Calculated properties

r2SCAN meta-GGA gives orthorhombic Re2O7 in P2_12_12_1 a formation energy of -1.6 eV/atom. In experiments on Re2O7 (P212121), the formation enthalpy is -1243 kJ/mol, or -1.431 eV/atom (298 K).
r2SCANh predicts that orthorhombic CeRhAs in Pnma has a formation energy of -1.4 eV/atom.
r2SCAN+rVV10 predicts that alpha-Co2Si has a formation energy of -0.3 eV/atom. Experimentally, Co2Si (Pnma) has a formation enthalpy of -28 kcal/mol (298 K).
vdW-DF3-opt2 predicts that NaCl-type SnTe has a formation energy of -0.3 eV/atom. In experiments on SnTe (Fm-3m), the formation enthalpy is -60.7 kJ/mol, or -0.315 eV/atom (298 K).
revPBE+D3 predicts that orthorhombic Ag4V2O7 in Pbca has a formation energy of -1.1 eV/atom.
PBE+D3 gives cubic Cs2AgBiCl6 a formation energy of -1.5 eV/atom.
revPBE+D3 predicts that orthorhombic IrGe in Pnma has a formation energy of -0.4 eV/atom. Experimentally, it has a formation enthalpy of -66.2 kJ/mol (by direct synthesis calorimetry).
revPBE gives orthorhombic CsGdCdSe3 in Cmcm a formation energy of -1.4 eV/atom.
vdW-DF2 predicts that Hf3Si2 in P4/mbm has a formation energy of -0.5 eV/atom.
vdW-DF2 gives YGa in Cmcm a formation energy of -0.6 eV/atom. When it is measured, the formation enthalpy is -140 kJ/mol, or -0.74 eV/atom (powder, high-temperature direct synthesis calorimetry).
vdW-DF2 predicts that cubic TiBr4 has a formation energy of -1.3 eV/atom. As measured, TiBr4 (Pa-3) has a formation enthalpy of -617.98 kJ/mol (298 K).
r2SCANh gives β-Cs2SO4 a formation energy of -2.1 eV/atom. Experiment gives it a formation enthalpy of -339.38 kcal/mol (II, single crystal).
HSE06 hybrid DFT predicts that tetragonal LaOCl in P4/nmm has a formation energy of -3.3 eV/atom. When it is measured, the formation enthalpy is -1014 kJ/mol (powder, average of published experimental values).
vdW-DF2 gives defect chalcopyrite ZnGa2S4 in I-4 a formation energy of -0.8 eV/atom.
r2SCAN meta-GGA predicts that cubanite (CuFe2S3) in Pnma has a formation energy of -0.6 eV/atom.
r2SCAN+rVV10, corrected for spin-orbit coupling predicts that rhombohedral ReCl3 in R-3m has a formation energy of -0.9 eV/atom. In the lab, it shows a formation enthalpy of -264 kJ/mol (298 K).